{"compound": "orthorhombic cobalt copper gallium arsenide CoCuGaAs", "space_group": "Pmn2_1, #31", "method": "GGA-PBE", "cell length a [Å]": 3.359, "b [Å]": 5.755, "c-axis lattice parameter [Å]": 5.896, "volumetric mass density [g cm⁻³]": 7.784, "avg. NN distance rNN [Å]": 2.359, "minimum nearest-neighbour distance [Å]": 2.320}
{"compound": "tetragonal Ti-Mo-Fe compound TiMoFe2", "space_group": "P4/mmm, #123", "method": "GGA-PBE", "cell length a [Å]": 2.956, "c-axis lattice parameter [Å]": 6.091, "volumetric mass density [g cm⁻³]": 7.974, "avg. NN distance rNN [Å]": 2.580, "minimum nearest-neighbour distance [Å]": 2.575}
{"compound": "trigonal Zn-Al compound ZnAl2", "space_group": "P-3m1, #164", "system": "point defect Si_Al (next to 12 Al), 1 in every 16 substituted", "method": "GGA-PBEsol", "cell length a [Å]": 2.839, "c-axis lattice parameter [Å]": 13.30, "mean dopant-site bond length (CN = 12) [Å]": 2.813, "change in average atomic volume [%]": -0.674}
{"compound": "wurtzite indium phosphide", "space_group": "P6_3mc, #186", "method": "GGA-PBE", "cell length a [Å]": 4.206, "c-axis lattice parameter [Å]": 6.901, "volumetric mass density [g cm⁻³]": 4.580, "avg. NN distance rNN [Å]": 2.578, "average nearest-neighbor distance around In (CN = 4) [Å]": 2.580, "observed": "InP (F-43m): density 4.787 g/cm³ (300 K); InP (P63mc): a = 4.142, c = 6.801 Å (nanostructure, X-ray diffraction)"}
{"compound": "hexagonal tantalum niobium nitride TaNb3N4", "space_group": "P-6m2, #187", "system": "point defect O_N (next to 6 Nb), 25% O-doped", "method": "GGA-PBEsol", "cell length a [Å]": 2.951, "c-axis lattice parameter [Å]": 11.23, "mean dopant-site bond length (CN = 6) [Å]": 2.269, "change in average atomic volume [%]": 1.505}
{"compound": "ilmenite zinc metastannate", "method": "GGA-PBEsol", "cell length a [Å]": 5.302, "c-axis lattice parameter [Å]": 14.02, "volumetric mass density [g cm⁻³]": 6.778, "avg. NN distance rNN [Å]": 2.031, "minimum nearest-neighbour distance [Å]": 2.028, "observed": "a = 5.284, c = 14.091 Å (powder, X-ray diffraction)"}
{"compound": "monoclinic Ni2GeSi", "space_group": "P2_1/m, #11", "method": "GGA-PBEsol", "cell length a [Å]": 5.181, "b [Å]": 3.412, "c-axis lattice parameter [Å]": 5.641, "volumetric mass density [g cm⁻³]": 7.264, "avg. NN distance rNN [Å]": 2.290, "∠(a, c) of the conventional cell [°]": 90.08}
{"compound": "monoclinic magnesium zinc oxide MgZnO2", "space_group": "Pm, #6", "system": "point defect Ga_Zn (site 1 of 3), 1 in every 6 substituted", "method": "GGA-PBE", "cell length a [Å]": 5.285, "b [Å]": 3.061, "c-axis lattice parameter [Å]": 7.486, "mean dopant-site bond length (CN = 6) [Å]": 2.111, "change in average atomic volume [%]": 2.034}